| Compound | Symmetry | Case | Theory | Remark | Result | experiment |
|---|---|---|---|---|---|---|
| tetragonal Ge₃Sn₅ | I-42m | - | LDA | doubtful: it includes the strain energy of another functional's geometry | heat of formation 0.04 eV per atom | - |
| FeCoNi4 | Pmm2 | (110) surface, 6.0 Å film | GGA-PBEsol | - | specific surface energy 2.39 J/m² | - |
| BaSrPtGe | R3m | (11-20) surface, 8.8 Å film | GGA-PBEsol | - | density of states within about 0.2 eV of the Fermi energy 0.909 states/eV per atom | - |
| monoclinic ZrPS | C2/m | tellurium-on-sulfur substitution, sublattice concentration 1/10 | GGA-PBEsol | - | density of states within about 0.4 eV of the Fermi energy 0.194 states/eV per atom | - |
| orthorhombic Cu₈GaGe₂ | Immm | - | r²SCAN | - | heat of formation 0.02 eV per atom | - |
| HfTi2GeO8 | Pm | neutral Hf-on-Ti antisite (site 2 of 2), 24-atom cell | GGA-PBEsol | - | calculated max. energy gap near EF 3.157 eV; calculated E_LUMO − E_HOMO 3.157 eV | - |
| orthorhombic MgCdZnS₃ | Imm2 | - | r²SCAN | - | mean atomic volume 22.4 A^3/atom | - |
| scheelite-type YVO₄ | - | tantalum-on-vanadium substitution, sublattice concentration 1/4 | r²SCAN | - | lattice parameter a 5.082 Å; c-axis lattice parameter 11.14 Å; ⟨d⟩ from the doped site to its 4 NNs 1.862 Å; atomic volume change ΔΩ/Ω0 1.597 % | - |
| orthorhombic Hf₂SSe₃ | Pmn2₁ | nanosheet, 3-layer-thick film | HSE06+D3 | - | calculated direct gap Eg,dir 1.290 eV; hole effective mass mh* harmonically averaged over directions 0.205 m0 | bulk Hf2SSe3 (alloy, P-3m1): band gap 1.35 eV (300 K, optical absorption edge) |
| Cd2ZnTe3 | C2 | (100) surface, 13.5 Å film | HISS+SOC | - | calculated Eg 2.20 eV | - |
| tetragonal Sc₅RuAl₄ | P4/mmm | (110) slab, t_film = 4.7 Å | GGA-PBEsol | - | specific surface energy 1.55 J/m² | - |
| monoclinic Hf₄S₇Te | Pm | bismuth-on-tellurium substitution, sublattice concentration 1/4 | rVV10 | - | density of states within about 0.4 eV of the Fermi energy 0.208 states/eV per atom | - |
| tetragonal Zr₂Ni₂GaSb | I-42d | - | MACE-MPA-0 (machine-learned potential) | - | lowest zone-centre optic mode frequency (negative when imaginary) 115.1 cm⁻¹ | - |
| SnSi2Ge3 | C2/m | (110) surface, 7.9 Å film, hydrogen-capped | LAK | - | E_vac − E_CBM 3.23 eV | - |
| UO3 | P212121 | (100) surface, 10.4 Å film | N12 | doubtful: it includes the strain energy of another functional's geometry | specific surface energy 0.51 J/m² | - |
| ZrPd6Zn | P4/mmm | neutral Pd-on-Zn antisite, 32-atom cell | r²SCAN | - | average outward breathing displacement of the defect's nearest neighbours 0.019 Å; maximum host-atom displacement 0.026 Å | - |
| triclinic BeAg₂SnTe₃S | P1 | - | HSE | - | calculated Eg 1.33 eV | - |
| monoclinic Al₂TeSSe | Cc | - | mBEEF | - | heat of formation -0.92 eV per atom | - |
| Heusler VCo₂Ga | - | - | GGA-PBEsol | - | lattice parameter a 5.684 Å; crystal density 8.629 g/cm³; average nearest-neighbor distance 2.461 Å; shortest interatomic distance 2.461 Å | a = 5.779 Å |
| Zr₂PdH₂ | - | (100)-oriented film, t ≈ 8 Å, outermost H atoms replaced with Br | r²SCAN | - | density of states within about 0.2 eV of the Fermi energy 0.666 states/eV per atom | - |
| LaY4Al2 | R-3m | (10-11) surface, 9.0 Å film | HISS | - | calculated Eg 0.00 eV | - |
| rhombohedral Sr₂MgRhO₆ | R-3 | - | HSE | not the ground state | density of states within about 0.4 eV of the Fermi energy 0.032 states/eV per atom; spin polarisation of the electronic states near the Fermi level -99.06 %; maximum site-projected spin moment 1.459 μ_B | - |
| monoclinic Cu₂ZrTe₃ | C2/m | (001) slab, t_film = 14.3 Å | GGA-PBEsol | - | workfunction 4.21 eV | - |
| hexagonal VCoSi | P6₃mc | (11-20) slab, t_film = 7.7 Å | GGA-PBEsol | - | density of states within about 0.2 eV of the Fermi energy 1.106 states/eV per atom | - |